Compound, Space group, Case, Functional, Remark, Calculated VBM–CBM gap [eV], observed
Br2LaS2Sb, "P2_1/c, no. 14", cell and ions relaxed in r2SCAN+rVV10, LAK, -, 2.7, -
α-Al2O3, R-3c, on the r2SCAN structure, HISS, -, 9.4, "band gap = 9.0 eV (α (corundum), approximate value)"
HgIn2Te4, "I-42m, no. 121", -, r²SCAN0, -, 2.1, "band gap = 0.9 eV (defect stannite, single crystal, 300 K, direct, E perpendicular to c, electroreflectance)"
CASN (CaAlSiN3), "Cc, no. 9", -, r²SCANh, -, 4.6, "CaAlSiN3 (Cmc21): optical gap = 5.3 eV (powder, absorption edge, approximate, diffuse reflection)"
rhombohedral CsGeCl3, R3m, on the r2SCAN+rVV10 structure, G₀W₀@r²SCAN, -, 3.4, -
hexagonal perovskite Ba5O15Ta4, -, at the r²SCAN equilibrium geometry, r²SCANh, -, 4.4, "optical gap = 3.97 eV (hexagonal layered perovskite, powder, 298 K, UV-vis diffuse reflectance)"
Mo3Ni2O8, "P6_3mc, no. 186", cell and ions relaxed in r2SCAN+U, HSE06, -, 2.8, "band gap = 1.7 eV (polar hexagonal A2Mo3O8 (kamiokite type), single crystal, optical transmittance)"
cubic diamond (carbon), -, at the r²SCAN equilibrium geometry, HISS, -, 6.0, "band gap = 5.48 eV (diamond, CVD)"
Pb3Bi2S6, Cmcm, -, OFR2, -, 0.8, -
vacancy-ordered double perovskite cesium tellurium bromide, "Fm-3m, no. 225", -, B3LYP, -, 3.2, "optical gap = 2.68 eV (powder, UV-visible absorption)"
Br2CuO2Sr2, "I4/mmm, no. 139", -, HSE06+D3, -, 2.7, -
In2Li2S6Si, "Cc, no. 9", at the r²SCAN equilibrium geometry, B3LYP, -, 3.6, band gap = 3.61 eV (powder)
rubidium tetrachloroaurate (RbAuCl4), "C2/c, no. 15", cell and ions relaxed in r2SCAN+rVV10, B3LYP, -, 3.5, "optical gap = 2.37 eV (layered ABX4 type, monoclinic, powder absorption spectroscopy)"
cesium bismuth telluride (CsBi4Te6), "C2/m, no. 12", cell and ions relaxed in r2SCAN+rVV10, G₀W₀@HSE06, -, 0.8, band gap = 0.08 eV (approximate)
iron phosphorus trisulfide (FePS3), "C2/m, no. 12", -, r²SCANh, -, 1.8, -
LBO (lithium triborate), "Pna2_1, no. 33", at the r²SCAN equilibrium geometry, QSGW with the vertex, -, 11.2, "optical gap = 8.0 eV (single crystal, absorption edge at 155 nm)"
bismuth zinc oxyborate (Bi2ZnB2O7), "Pba2, no. 32", at the r²SCAN equilibrium geometry, r²SCANh, -, 3.6, Bi2ZnB2O7 (phase not stated): band gap = 3.03 eV
CuRbSe3Zr, "Cmcm, no. 63", -, r²SCAN+rVV10, -, 0.5, band gap = 0.95 eV (diffuse reflectance)
AgCs2S4V, "Fddd, no. 70", cell and ions relaxed in r2SCAN+rVV10, HSE06, -, 2.4, -
alpha-MgH2, P42/mnm, on the r2SCAN structure, r²SCANh, -, 5.0, -
AsK3S11Ta2, "Cc, no. 9", at the r²SCAN equilibrium geometry, DD-RSH-CAM with spin-orbit coupling, -, 3.5, "optical gap = 2.21 eV (powder, electronic absorption spectroscopy)"
Mg3N4SiSr, "I4_1/a, no. 88", at the r²SCAN equilibrium geometry, DD-r²SCANH with spin-orbit coupling, -, 4.6, "optical gap = 3.9 eV (tetragonal, UCr4C4-type)"
orthorhombic palladium disulfide, -, -, AM05, -, 0.6, band gap = 0.7 eV
Ru2Si3, Pbcn, -, r2SCAN, -, 0.7, "band gap = 1.04 eV (orthorhombic, single crystal)"
chalcopyrite copper aluminum diselenide, "I-42d, no. 122", at the r²SCAN equilibrium geometry, HSE06, -, 2.3, band gap = 2.61 eV (diffuse reflectance)
calcium zinc oxysulfide (CaZnOS), "P6_3mc, no. 186", at the r²SCAN equilibrium geometry, "G₀W₀@r²SCAN, plus r²SCAN's shift by spin-orbit coupling", -, 4.5, band gap = 3.7 eV (hexagonal)
Ag2NbP2S8, "Pnma, no. 62", -, HSE06+D3, -, 2.5, -
AsNaS2, "P2_1/c, no. 14", -, HSE06, -, 2.0, band gap = 2.23 eV
pyrite-type silicon diarsenide, "Pa-3, no. 205", at the r²SCAN equilibrium geometry, HISS, -, 0.0, -
chalcopyrite LiInTe2, I-42d, on the r2SCAN+rVV10 structure, GLLB-SC, -, 2.6, "band gap = 1.5 eV (tetragonal, direct)"
AgTe, Pnma, on the r2SCAN+rVV10 structure, TASK, -, 0.8, band gap = 0.73 eV (orthorhombic)
rock-salt neodymium nitride, -, at the r²SCAN equilibrium geometry, B3LYP, 4f levels left out, 1.0, -